DFT results

HSE03 gives a sheet of W2S3Te (Pmc21) (2 layers) a calculated bandgap of 1.01 eV.

DFT-PBEsol gives a slab cut parallel to the (010) plane of ordered Sn0.5Si0.5O2 (about 9 Å thick ({100} on the underlying tetragonal axes)) a lattice constant a of 5.274 Å, a b-axis length of 5.286 Å, a mean NN distance of 1.787 Å and a separation of the outermost nuclei along the surface normal of 8.745 Å.

PBE+D3(BJ) gives an atomically thin sheet of ordered W0.5Mo0.5Se2 (Pmmn, No. 59) (2 layers) an energy of cleavage of 0.59 J/m^2.

DFT-PBE gives M-YTaO4 an E_f of -3.28 eV/atom. Measurements on it find a formation enthalpy of -2067 kJ/mol, or -3.571 eV/atom (powder, 298 K, oxide melt solution calorimetry).

DFT (LDA) predicts that the (10-10) WN surface (P63mc, No. 186) (7.6 Å film) has a mean density of states in a window of roughly ±0.4 eV centred on EF of 0.576 states/eV per atom.

r²SCAN+rVV10 gives Y4Ti3NiO12 (P-1) (remark: not the ground state; doubtful: it includes the strain energy of another functional's geometry) an enthalpy of mixing ΔH_mix from the Pnma end members YTiO3 and YNiO3 of -94.20 meV atom⁻¹.

MACE-MPA-0+D3(BJ) (machine-learned potential) gives ordered Sc0.5Al0.25In0.25N (Pmm2, No. 25) a volume of 10.8 Å^3/atom.

DFT-PBEsol gives a titanium-for-aluminum substitution (next to 1 As and 3 P) in ordered Ga0.25Al0.75P0.5As0.5 (P1, No. 1) (1 in 12) a lattice constant a of 3.951 Å, a b-axis length of 6.837 Å, a length of lattice vector c of 6.820 Å, an avg. dopant–NN distance (4 neighbors) of 2.436 Å and a volumetric strain based on volume per atom of 0.547 %.

DFT-PBE gives MnNiAl2 (P4/mmm, No. 123) a mean density of states in a window of roughly ±0.2 eV centred on EF of 0.420 states/eV per atom, a ⟨vF⟩ of 4.735 10⁵ m/s, a spin polarization near EF of -29.06 % and a maximum local spin moment of 1.956 μB.

DFT-PBE gives MgCd2SeTe2 (P3m1, No. 156) (remark: without LO-TO splitting) an ω_max(Γ) of 241 1/cm.

MACE-MPA-0 (machine-learned potential) predicts that ZrSnGeSiO8 (P-1) has a Voigt–Reuss–Hill shear modulus of 104.5 GPa, a polycrystalline Young's modulus (Hill) of 264.7 GPa and a highest phonon frequency at q = 0 for the cell used in the calculation of 774.3 1/cm.

DFT-r2SCAN gives the (11-20) CdSnAs2 surface (R-3m, No. 166) (4.0 Å film) an E_vac − E_VBM of 5.40 eV.

DFT-PBE predicts that a neutral germanium-site vacancy (site 3 of 3) in ordered Ge0.3Si0.7 (P1, No. 1) (30-atom cell, Ge-rich) (remark: doubtful) has an E_form of 3.42 eV.

DFT-PBE gives K4ZnCSe (R3m, No. 160) a lattice constant a of 5.535 Å, a length of lattice vector c of 25.39 Å, a ρ_calc of 2.312 g/cm^3, a mean NN distance of 2.700 Å and a minimum nearest-neighbour distance of 1.847 Å.

DFT-PBEsol predicts that Li6Cl5Br (P2/m, No. 10) has a lattice constant a of 6.278 Å, a b-axis length of 3.624 Å and a length of lattice vector c of 8.870 Å.

DFT-HSE06 predicts that a neutral zinc-site vacancy in CaZnF4 (C2/c, No. 15) (24-atom cell) has a calculated largest spacing between adjacent energy levels near the Fermi level of 6.957 eV, a calculated HOMO-LUMO gap of 0.710 eV, a total spin moment ms of the cell of 2 μB and a maximum local spin moment of 0.248 μB.

DFT-PBEsol predicts that the (100) surface of Zn2Al5 (C2/m) (9.4 Å film) has a work function Φ of 3.60 eV.

DFT-PBEsol predicts that neutral antisite hafnium on the titanium sublattice (site 2 of 2) in ordered Hf0.25Zr0.25Ti0.5O2 (Pm, No. 6) (24-atom cell) has a mean radial shift ⟨Δr⟩ of the defect's first neighbours (negative if inward) of 0.059 Å and a greatest distance moved by any host atom of 0.116 Å.

DFT-PBEsol gives a neutral aluminum-site vacancy in ThAl4C4 (I4/m, No. 87) (27-atom cell, from the pure elements) an E_form of 5.97 eV.

DFT-r2SCAN gives the (101) Th2Cu surface (I4/mcm, No. 140) (6.7 Å film) a mean density of states in a window of roughly ±0.2 eV centred on EF of 1.293 states/eV per atom.

MACE-MPA-0 (machine-learned potential) predicts that ordered W0.5Mo0.5Si2 (C2/m, No. 12) has a compression modulus of 278 GPa.

MACE-MPA-0 (machine-learned potential) gives ordered Na1.5Li0.5SbNbO6 (R3, No. 146) (remark: doubtful: the cell and its end members may not have kept one structure) an enthalpy of mixing ΔH_mix from the R3 end members Li2SbNbO6 and Na2SbNbO6 of 12.75 meV atom⁻¹.

DFT-PBE predicts that the (11-20) surface of CuNbO3 (R-3c) (10.3 Å film) has a calculated bandgap of 0.90 eV. In experiments on bulk CuNbO3 (phase not stated), the band gap is 2.0 eV (approximate).

DFT (LDA) predicts that GeBi2S2Te2 (R-3m, No. 166) has a mean density of states in a window of roughly ±0.2 eV centred on EF of 0.067 states/eV per atom.

PBEsol+D3(BJ) gives the (11-20) Bi-I surface (6.9 Å film) a calculated Eg (direct) of 0.394 eV. Measurements on bulk Bi (R-3m) find a smallest direct gap of 0.01 eV (semimetal, gap at L point, approximate).

DFT (LDA) gives CuZnO2 (P3m1, No. 156) a lattice constant a of 3.143 Å and a length of lattice vector c of 5.195 Å.

PBE+D3(BJ) gives ordered In0.5Al0.5P0.5As0.5 (P3m1, No. 156) a volume of 24.0 Å^3/atom.

MS2 predicts that neutral antisite ruthenium on the nickel sublattice in RuNiSi2 (Pmn21, No. 31) (32-atom cell) has a calculated HOMO-LUMO gap of 0.000 eV.

r²SCAN+rVV10 predicts that TaTi2Se6 (C2/m, No. 12) has a lattice constant a of 18.34 Å, a b-axis length of 3.527 Å, a length of lattice vector c of 6.156 Å, a ρ_calc of 6.259 g/cm^3, a mean NN distance of 2.554 Å and an interaxial angle β in the conventional cell of 90.08 degrees.

PBE0@PBE gives a (11-20) film of CsMgCl3 (about 7 Å thick (on the ordered crystal's own axes), with I for the outermost Cl) an electron affinity of 1.92 eV.

PET-OMat-S (machine-learned potential) gives the (10-10) HfTa2C3 surface (P-3m1, No. 164) (5.5 Å film) a γ_surf of 3.43 J/m^2.

r²SCAN+D3(BJ) gives a sheet of BiSbSeTe2 (Pm) (1 layer) (remark: doubtful) an electron affinity of 4.38 eV.